Calculated properties

HSE06@PBE predicts that ordered Hf0.5Zr0.5O2 (R-3m) has a theoretical band gap of 5.48 eV. PW91 predicts that NaGdGa6 (P4/mmm) (-3% biaxial strain in the (110) plane) has a net moment of 0.88 μB/atom. r2SCAN meta-GGA gives Cu3Au-type Ir3Pa ((001) biaxial strain, ε = -2.4%) a density of states within about 0.2 eV of the Fermi level of 0.441 states/eV per atom, a mean Fermi velocity of 6.644 10⁵ m/s, an energy relative to the unstrained cell of 30.24 meV/atom and a mean in-plane stress, positive in tension of -12.55 GPa. r2SCAN meta-GGA gives PbGe2C (P3m1) (pressurized to 0.5 GPa) a theoretical band gap of 0.00 eV. r²SCAN+rVV10 predicts that CrCl6 (Im-3m) (on the lattice of MoCl6) has a mean distance to the nearest neighbour of 2.232 Å and a mean distance from the Cr site to its 6 nearest neighbours of 2.232 Å. B3PW91 predicts that ordered AlP0.5Sb0.5 (P-4m2) has a theoretical smallest direct gap of 1.673 eV. PET-MAD-S 1.6 (machine-learned potential) predicts that rocksalt lead(II) selenide (under uniaxial strain of +1.6% in the [110] direction) has an energy relative to the unstrained cell of 1.012 meV/atom and a uniaxial stress, positive in tension of 0.671 GPa. r2SCAN meta-GGA gives the hafnium molybdenum nitride HfMo2N3 (P63/mmc) a density of states within about 0.4 eV of the Fermi level of 0.329 states/eV per atom. DFT (PBE) predicts that TaSiC2 (P3m1) has a density of states within about 0.4 eV of the Fermi level of 0.355 states/eV per atom. r²SCAN+D4 gives Al2ZnSiO6 (P-3m1) a mean electron mass of 0.45 m_e. revTPSS predicts that the strontium copper antimonide SrCu2Sb2 (P4/nmm) ((001) biaxial strain, ε = +0.5%) has a density of states within about 0.2 eV of the Fermi level of 0.310 states/eV per atom. RPBE predicts that MgZn2O3 (Cmc21) has a mean electron mass of 0.25 m_e. DFT (PBEsol) predicts that the Pd-Au compound PdAu (R-3m) has a mean Fermi velocity of 5.053 10⁵ m/s. DFT (PBEsol) gives the Sr-Zn compound SrZn13 (Fm-3c) ((001) biaxial strain, ε = -3%) a density of states within about 0.4 eV of the Fermi level of 0.155 states/eV per atom, an energy relative to the unstrained cell of 20.93 meV/atom and a mean in-plane stress, positive in tension of -7.103 GPa. PBE+D4 predicts that an atomically thin sheet of GaSe (gallium(II) selenide) (remark: without LO-TO splitting) has a top optical phonon of 308 cm-1. DFT (PBE) gives ordered GaP0.2As0.8 (R3m) ((0001) biaxial strain, ε = -1%) a strain normal to the (0001) plane of 0.419 %. DFT (PBEsol) predicts that rocksalt barium monoxide (Fm-3m) (pressurized to 4 GPa) (remark: without LO-TO splitting) has a top optical phonon of 121 cm-1. As measured, BaO (Fm-3m) at ambient pressure has a highest zone-centre phonon of 146 cm⁻¹ (infrared TO mode). DFT (PBE) predicts that 8H-zinc(II) sulfide (ε = +4.5% along [0001], all other strain components zero) (remark: without LO-TO splitting) has a top optical phonon of 302 cm-1. Experiment gives unstrained ZnS (F-43m) a highest zone-centre phonon of 277 cm⁻¹ (Raman scattering at room temperature). WC gives Ni3Pt2Ge2Si3 (P3m1) a density of states within about 0.2 eV of the Fermi level of 0.463 states/eV per atom. revPBE predicts that an atomically thin sheet of MoS2 (molybdenum(IV) sulfide) has an electron affinity of 4.25 eV. MS2 gives cubic cuprous sulfide a volume of 14.0 Å³/atom. Experimentally, Cu2S (P43212) has a volume of 15.02 Å³/atom (diffraction). DFT (PBE) predicts that the scandium manganese copper silicide Sc3Mn2Cu4Si6 (Immm) has a lattice constant a of 3.754 Å, a lattice constant b of 9.568 Å and a lattice constant c of 12.38 Å. DFT (PBEsol) gives the gold scandium chloride AuScCl4 (C2/m) (pressurized to 1.5 GPa) a theoretical band gap of 0.86 eV. DFT (PBEsol) gives the tantalum niobium carbide TaNb5C5 (Cm) a volume of 12.0 Å³/atom.